DFT results

When γ-InSe (R3m) is calculated with GW (G₀W₀@r2SCAN), the computed band gap is 1.44 eV. Experiment gives it a band gap of 1.35 eV (layered bulk crystal, polytype not specified, optical transmission).
When hexagonal CsHoS2 (P63/mmc) is calculated with r2SCAN+rVV10 (remark: 4f levels left out), the computed band gap is 2.49 eV.
When Sr2Hg(BO3)2 (C2/m) is calculated with DFT (r2SCAN), the computed band gap is 1.92 eV.
When orthorhombic BiCuNiS3 (P212121) is calculated with hybrid DFT (HSE06), the computed band gap is 1.36 eV.
We ran DFT (r2SCAN) on monoclinic Ce2P6PaTh3 (C2/m) and found that its computed band gap is 0.00 eV.
When monoclinic Ce3N6ThU2 (C2/m) is calculated with hybrid DFT (HSE06), the computed band gap is 0.00 eV.
When monoclinic F2MnN2 (C2/m) is calculated with hybrid DFT (HSE06), the computed band gap is 5.03 eV.
We ran hybrid DFT (HSE06) on SrSnS2 (P4/mmm) and found that its computed band gap is 0.26 eV.
We ran hybrid DFT (HSE06) on SrMoO4 (Cmcm) and found that its computed band gap is 5.45 eV.
When monoclinic B2BeLi2O5 (C2/c) is calculated with hybrid DFT (HSE06), the computed band gap is 7.53 eV.
We ran DFT (r2SCAN) on tetragonal Mg3Y2 (P4/mmm) and found that its computed band gap is 0.00 eV.
When Li5WBr8 (Cmmm) is calculated with hybrid DFT (HSE06), the computed band gap is 3.35 eV.
We ran DFT (r2SCAN) on Ca3PtAu (P21/c) and found that its computed band gap is 0.00 eV.
When orthorhombic Ga9Ir3Sc2 (Cmcm) is calculated with DFT (r2SCAN), the computed band gap is 0.00 eV.
When monoclinic Br5CeK (C2/c) is calculated with r2SCAN+rVV10, the computed band gap is 1.20 eV.
We ran r2SCAN+U on Mn7Fe(PO4)12 (P1) and found that its computed band gap is 0.00 eV.
When RbPdThS3 (P21/m) is calculated with hybrid DFT (HSE06), the computed band gap is 0.00 eV.
When monoclinic BiGa2InS6 (C2/c) is calculated with hybrid DFT (HSE06), the computed band gap is 2.17 eV.
We ran hybrid DFT (HSE06) on CoIrGe (Pnma) and found that its computed band gap is 0.00 eV.
When cubic Ag4F12Hg3K (Im-3) is calculated with hybrid DFT (HSE06), the computed band gap is 0.00 eV.
When monoclinic C10H8N2O2 (Pc) is calculated with r2SCAN+rVV10, the computed band gap is 3.29 eV.
When rhombohedral LiNSeTh (R-3m) is calculated with hybrid DFT (HSE06), the computed band gap is 2.73 eV.
When tetragonal Br4CoCu2 (I-42m) is calculated with hybrid DFT (HSE06), the computed band gap is 2.76 eV.
When trigonal AlErO6Te (P-31c) is calculated with DFT (r2SCAN) (remark: 4f levels left out), the computed band gap is 4.41 eV.
We ran hybrid DFT (HSE06) on hexagonal aluminium selenite (Al2(SeO3)3) (P63/m) and found that its computed band gap is 6.37 eV.
We ran hybrid DFT (HSE06) on HTB-FeF3 (Cmcm) and found that its computed band gap is 5.03 eV.
We ran hybrid DFT (HSE06) on monoclinic F6MnSn2 (C2/c) and found that its computed band gap is 4.60 eV.
We ran hybrid DFT (HSE06) on monoclinic AcCrOSe2 (C2/m) and found that its computed band gap is 0.20 eV.
We ran hybrid DFT (HSE06) on rhombohedral Ru(CO)3(BF4)2·3H2O (R-3) and found that its computed band gap is 6.19 eV.
When monoclinic AcK3O6Tl2 (C2/m) is calculated with DFT (r2SCAN), the computed band gap is 1.20 eV.
When NiSnCl6 (P-31c) is calculated with hybrid DFT (HSE06), the computed band gap is 4.18 eV.
When monoclinic KMgNpTe3 (P21/m) is calculated with hybrid DFT (HSE06), the computed band gap is 1.96 eV.